Calculated properties

- MnGa4 (Im-3m): SevenNet-0 (machine-learned potential) volume 17.6 Å^3/atom
- Rb4PdPtC4 (C2/m, #12): HSE06@PBE calculated VBM–CBM gap 2.22 eV
- BaCd2P2 (P-3m1, #164): GW (G0W0 from PBE) calculated minimum vertical band gap 1.135 eV [experimental value: band gap 1.46 eV (powder, photoluminescence)]
- K2NiF4-type Sr2MnO4: WC net magnetic moment μ 0.00 μB/atom
- boron phosphide (P63/mmc, #194), uniaxial strain ∥ [1-100]: -1%: GFN1-xTB (tight binding) energy difference ΔE with respect to the unstrained lattice 1.760 meV/atom, applied uniaxial stress (σ > 0 for tension) -3.595 GPa
- Bi2FeAlO6 (R3), -1% uniaxial strain along [0001]: GGA-PBE (remark: not the ground state) net magnetic moment μ 0.50 μB/atom
- Mo3Co8Al (R3m): GGA-PBE volume 12.1 Å^3/atom
- SnPtSe2S2, isolated sheet, biaxially strained in plane by +4.5%: GGA-PBE CBM depth below vacuum 4.76 eV